DFT results

When marcasite iron disulfide (+1.5% (001) biaxial strain) is calculated with DFT-PBEsol, the volume is 13 Å³ per atom. In experiments on unstrained FeS2 (Pnnm), the volume is 13.61 Å³/atom (diffraction).
We ran GFN1-xTB (tight binding) on In5Ga3P8 [R3m] and found that its volume is 25 Å³ per atom.
We ran rSCAN on GaAl2P2As [I-4m2] (+4.5% uniaxial strain along [110]) and found that its volume is 22 Å³ per atom.
We ran DFT (LDA) on silver gallium oxide (AgGaO₂) [C2/m] and found that its volume is 12 Å³ per atom. In experiments on AgGaO2 (Pna21), the volume is 13.59 Å³/atom (293 K, diffraction).
When La₂Au₄ZnGaIn₂ [C222] is calculated with DFT-PBEsol, the volume is 22 Å³ per atom.
We ran DFT-HSE06 on Ag₄SnSb [P4/mmm] (+0.5% (110) biaxial strain) (remark: doubtful: the k-mesh, or the interpolation on it, may be too coarse) and found that its volume is 21 Å³ per atom.
When SrSnSe₂ [P4/mmm] is calculated with DFT-r2SCAN, the volume is 29 Å³ per atom.
When HfRh₂Cu [P4/mmm] is calculated with DFT-PBEsol, the volume is 14 Å³ per atom.
When Cs₂AgAuTe₂ [P6̄m2] (uniaxial [0001] strain of +1%) is calculated with DFT (LDA), the volume is 35 Å³ per atom.
When Ti₂CuZn [I4/mmm] is calculated with PET-OMat-S (machine-learned potential), the volume is 15 Å³ per atom.
When WInAl₂ [I4/mmm] is calculated with DFT-HSE06, the volume is 17 Å³ per atom.
When Ag2ZnSnS4 [I-4] is calculated with PBEsol+D3(BJ), the volume is 22 Å³ per atom.
When Nb2VRh [P4/mmm] (+4.5% biaxial strain in the (001) plane) is calculated with SG4, the volume is 16 Å³ per atom.
When ordered YRuGe₀.₅Si₀.₅ [P4mm] (pressure: 4 GPa) is calculated with HSEsol, the volume is 18 Å³ per atom.
When VPbO2 [R-3m] (+1% uniaxial strain along [11-20]) is calculated with BEEF-vdW, the volume is 15 Å³ per atom.
When PtNi₃Se₆ [R3] is calculated with BLYP+U, the volume is 19 Å³ per atom.